First-principles data

We ran HISS on Ag1 La1 Te1 (P4/nmm) and found that its atomic volume is 30 Å³ per atom.
We ran DFT (PBEsol) on PdZrF6 (R-3) and found that its atomic volume is 17 Å³ per atom.
When HgCd3SeTe3 (R3m) is calculated with SevenNet-0 (machine-learned potential), the atomic volume is 35 Å³ per atom.
We ran BEEF-vdW on stannite copper manganese tin sulfide and found that its atomic volume is 21 Å³ per atom.
When silver aluminum sulfide (P3m1) is calculated with r2SCAN meta-GGA, the atomic volume is 18 Å³ per atom. As measured, it has a volume of 18.14 Å³/atom (diffraction).
When MAX-phase niobium gallium carbide (biaxial ε<sub>∥</sub> = +1.5%, (0001) plane) is calculated with r2SCAN+D3(BJ)-ATM+SOC, the atomic volume is 15 Å³ per atom.
When Pb4SSe2Te (P4/mmm) is calculated with revTPSS, the atomic volume is 30 Å³ per atom.
We ran HSE06 hybrid DFT on Rb2TiCl4Br2 (I4/mmm) and found that its atomic volume is 31 Å³ per atom.
When Hf2 O1 Ti2 (P4/mmm) is calculated with LAK, the atomic volume is 17 Å³ per atom.
We ran vdW-DF3-opt1 on Au1 Ru1 Zn2 (P4/mmm) and found that its atomic volume is 14 Å³ per atom.
When MgYCu3Ag (R3m) is calculated with HSE06 hybrid DFT, the atomic volume is 17 Å³ per atom.
We ran DFT (PBEsol) on Mg2NF (I41/amd) (at 20 GPa) and found that its atomic volume is 9 Å³ per atom. Experimentally, Mg2NF (I41/amd) at ambient pressure has a volume of 11.00 Å³/atom (diffraction).